Simulation summary

At the HSE06 level, half-Heusler NbRuSb [No. 216] shows a calculated energy gap of 1.00 eV.
At the HSE06 level, Cu$_{3}$TaSe$_{3}$S [No. 160] shows a calculated energy gap of 2.57 eV.
At the HSEsol level, Cu$_{2}$SiSe$_{3}$ [No. 9] shows a calculated energy gap of 1.52 eV.
At the HSE06 level, Cd$_{2}$Zn$_{2}$TeSe$_{3}$ [No. 5] shows a calculated energy gap of 1.78 eV.
At the HSE06 level, KPt$_{2}$S$_{3}$ [No. 166] shows a calculated energy gap of 2.08 eV.
According to r2SCAN+rVV10, TlAsF$_{6}$ [No. 148] has a calculated energy gap of 5.14 eV.
According to HSE06 with spin-orbit coupling, Ag$_{3}$AsSe$_{4}$ [No. 31] has a calculated energy gap of 0.92 eV.
At the HSE06 level, Mg$_{3}$CdO$_{4}$ [No. 31] shows a calculated energy gap of 3.74 eV.
According to r2SCAN+rVV10, Rb$_{3}$Se$_{2}$S [No. 189] has a calculated energy gap of 1.19 eV.
At the HSE06 level, Li$_{7}$SbO$_{6}$ [No. 146] shows a calculated energy gap of 5.67 eV.
According to HSE06, KGe$_{2}$N$_{3}$ [No. 36] has a calculated energy gap of 3.29 eV.
At the GW (G0W0 from r2SCAN) level, zinc-blende AlP [F-43m] (start: r²SCAN) shows a calculated energy gap of 2.65 eV. Experiment gives it a band gap of 2.49 eV (zincblende, 0 K, indirect).
At the HSE06 level, wurtzite ZnSe [P63mc] shows a calculated energy gap of 2.52 eV. Experimentally, it has a band gap of 2.83 eV (wurtzite).
At the DD-r2SCANH with spin-orbit coupling level, GaAl$_{7}$N$_{8}$ [No. 8] shows a calculated energy gap of 6.20 eV.
According to HSE06, PbMg$_{2}$O$_{4}$ [No. 55] has a calculated energy gap of 2.67 eV.
According to DD-RSH-CAM with spin-orbit coupling, zinc-blende CdTe [F-43m] has a calculated energy gap of 1.67 eV. In the lab, CdTe (F-43m) shows a band gap of 1.44 eV.
According to r2SCAN+U, MnAlGeO$_{5}$ [No. 58] has a calculated energy gap of 2.17 eV.
According to r2SCAN, NdNiRu [No. 74] (remark: 4f levels left out) has a calculated energy gap of 0.00 eV.
At the HSE06 level, MgP$_{4}$ [No. 14] shows a calculated energy gap of 1.16 eV.
According to HSE06, Ge$_{2}$Te$_{3}$ [No. 12] has a calculated energy gap of 1.50 eV.
At the HSE06 level, CuMgInTe$_{3}$ [No. 122] shows a calculated energy gap of 1.50 eV.
At the rev-vdW-DF2 level, Pb2Pr4Cl3 [P-3m1] (remark: 4f levels left out) shows a calculated energy gap of 0.00 eV.
According to r2SCAN+U, CaLa4Mo2O12 [P-1] has a calculated energy gap of 1.52 eV.
According to r2SCAN, Nb$_{6}$RhPd [No. 200] has a calculated energy gap of 0.00 eV.
At the HSE06 level, monoclinic W$_{18}$O$_{49}$ shows a calculated energy gap of 0.00 eV.
At the HSE06 level, YMoN$_{2}$ [No. 12] shows a calculated energy gap of 0.00 eV.
According to r2SCAN, TlPt$_{2}$S$_{3}$ [No. 164] has a calculated energy gap of 1.14 eV.
According to DD-r2SCANH with spin-orbit coupling, Sn$_{4}$SeS$_{3}$ [No. 2] has a calculated energy gap of 1.15 eV. In experiments on SnS0.75Se0.25 (alloy, orthorhombic, Pnma), the smallest direct gap is 1.2 eV (film, UV-Vis transmission).
According to HSE06, BaCuScS$_{3}$ [No. 63] has a calculated energy gap of 1.81 eV. When it is measured, the band gap is 2.06 eV (powder, diffuse reflection spectroscopy).
At the HSE06 level, Cu$_{2}$Al$_{2}$Te$_{3}$Se [No. 5] shows a calculated energy gap of 2.06 eV.
According to r2SCAN, Sc$_{2}$MgGe$_{2}$ [No. 127] has a calculated energy gap of 0.00 eV.
According to HSE06, AgIn$_{2}$AsTe$_{2}$ [No. 119] has a calculated energy gap of 0.47 eV.